Calculated properties

1. Pt2S6Zr (C2/m, no. 12), -1.5% uniaxial strain along [010], other dimensions held: HSE06+D3 theoretical E_gap 1.84 eV
2. La3Cu2O7 (I4/mmm), on the lattice of La3Pd2O7: hybrid DFT (HSE06) theoretical E_gap 0.00 eV
3. B3W2 (Imm2, no. 44): LAK theoretical E_gap 0.00 eV
4. Cu2I6Te (R-3, no. 148): HSE12s theoretical E_gap 2.16 eV
5. tungsten ditelluride (P63/mmc, no. 194): hybrid DFT (HSE06) theoretical E_gap 0.00 eV; vs observed: WTe2 (1T' monolayer, Pmn21): band gap 0.06 eV (monolayer, film, ARPES)
6. Mg3HgN2O (P4/mmm): hybrid DFT (HSE06) theoretical E_gap 0.32 eV
7. In3GaAsSb3 (R3m), +1.6% biaxial strain in the (10-10) plane: BEEF-vdW theoretical E_gap 0.00 eV
8. Mg3Cd2HgTe6 (Cm), +3% uniaxial strain along [100]: DFT (PBEsol) theoretical E_gap 0.90 eV